DFT results

compound, symmetry, system, theory, remark, work function [eV], measured
Ca2PdCd, -, "film with its surfaces parallel to the (010) planes, around 8 Å in thickness, indices relative to the ordered structure's axes", DFT (PBEsol), -, 2.78, -
α-Ti, -, "(0001) surface plane, film 4.6 angstroms in thickness", DFT-LDA, -, 4.46, work function = 4.45 eV ((0001) face)
zinc-blende TaC, -, "(110) surface plane, film 10.1 angstroms in thickness", DFT-LDA, -, 4.33, TaC (Fm-3m): work function = 3.8 eV
TaNbCN, "Pmm2, no. 25", "(010) surface plane, film 11.0 angstroms in thickness", r2SCAN meta-GGA, -, 3.35, -
HfZr2CN2, Imm2, "(010) surface, 6.9 Å film", DFT (PBE), -, 2.57, -
CsCl-type SiCo, -, "(110) surface plane, film 9.8 angstroms in thickness", DFT (PBE), -, 4.83, SiCo (P213): work function = 4.87 eV (polycrystal)
VSiC2, "R3m, no. 160", "(11-20) surface plane, film 4.6 angstroms in thickness", DFT (PBEsol), -, 4.80, -
SnCuO2, P4mm, "sheet, 1 layer", PBE+D3(BJ), -, 5.04, -
BaPtSi3, "I4mm, no. 107", "(100) surface plane, film 4.4 angstroms in thickness", r2SCAN meta-GGA, -, 3.53, -
CoCuSi4, "R-3m, no. 166", "(11-20) surface plane, film 5.8 angstroms in thickness", DFT (PBEsol), -, 4.94, -
Zr2S3Te, -, ultrathin sheet, DFT (PBE), doubtful, 5.01, -
MnP-type NiSi, -, "(001) surface plane, film 11.2 angstroms in thickness", revPBE, -, 4.23, NiSi (Pnma): work function = 4.82 eV
Pt2GeSi, "Pmn21, no. 31", "(100) surface plane, film 7.3 angstroms in thickness", DFT (PBEsol), -, 4.86, -
Zr2TaC3, "I4/mmm, no. 139", "(001) surface plane, film 20.6 angstroms in thickness", DFT (PBE), -, 3.45, -
FeB, -, "film with its surfaces parallel to the (010) planes, approximately 7 Å thick", r2SCAN meta-GGA, doubtful, 4.78, -
tetragonal LaC2, I4/mmm, "(110) surface, 11.2 Å film", DFT (PBE), -, 2.39, -
TiN, -, "(110) surface plane, film 8.9 angstroms in thickness", DFT (PBE), -, 3.04, TiN (Fm-3m): work function = 3.75 eV
LiCoAs, "P4/nmm, no. 129", "(001) surface plane, film 12.1 angstroms in thickness", DFT (PBE), -, 2.88, -
face-centered cubic Ru, -, "(001) surface plane, film 5.6 angstroms in thickness", DFT (PBE), -, 4.90, "Ru (P63/mmc): work function = 5.52 eV ((001) face, macroscopic work function)"
α′-Ag3In, -, "(111) surface plane, film 7.3 angstroms in thickness", DFT (PBE), -, 4.37, -
B2 ZrRu, Pm-3m, "(110) surface, 13.7 Å film", DFT (PBE), -, 4.25, -
Ni2SbAs, "P-6m2, no. 187", "(11-20) surface plane, film 7.5 angstroms in thickness", DFT-LDA, -, 4.90, -
Zr3Al, Pm-3m, "(111) surface, 5.1 Å film", DFT (PBEsol), -, 4.05, -
orthorhombic PtSi, "Pnma, no. 62", "(010) surface plane, film 5.5 angstroms in thickness", DFT-LDA, -, 4.97, PtSi (Pnma): work function = 5.4 eV (approximate mid-value of reported values)